Calculated properties

- InAl7P4As4 (space group Pm): DD-r2SCANH calculated largest energy gap near the Fermi level 2.558 eV, calculated electronic gap between occupied and empty levels 2.558 eV
- Rb₂Ag₂ZrS₂Se₂ (space group C2): DD-r2SCANH calculated largest energy gap near the Fermi level 3.566 eV, calculated electronic gap between occupied and empty levels 3.566 eV
- ScAlO₃ perovskite (space group Pnma): DFT-HSE06 calculated largest energy gap near the Fermi level 6.600 eV, calculated electronic gap between occupied and empty levels 6.600 eV
- RbEuAsS₃ (space group P2₁/c): DFT-r2SCAN calculated largest energy gap near the Fermi level 0.509 eV, calculated electronic gap between occupied and empty levels 0.509 eV [observed: band gap 2.0 eV]
- Cd₅ZnS₃Se₃ (space group R3), point defect Sb_{Se} (site 3 of 3), 1/12 substitution: DD-r2SCANH (remark: doubtful) calculated largest energy gap near the Fermi level 0.889 eV, calculated electronic gap between occupied and empty levels 0.889 eV
- epsilon-GaSe: MN15 calculated largest energy gap near the Fermi level 2.606 eV, calculated electronic gap between occupied and empty levels 2.606 eV [observed: band gap 2.1 eV (layered bulk, photoluminescence)]
- Y₃Sc₂In₂N₇ (space group R3m), point defect Ca_{Y} (site 1 of 3), 1/9 substitution: DFT-HSE06 calculated largest energy gap near the Fermi level 1.967 eV, calculated electronic gap between occupied and empty levels 0.000 eV
- 2H-MoS₂ (space group P6₃/mmc): HISS calculated largest energy gap near the Fermi level 1.516 eV, calculated electronic gap between occupied and empty levels 1.516 eV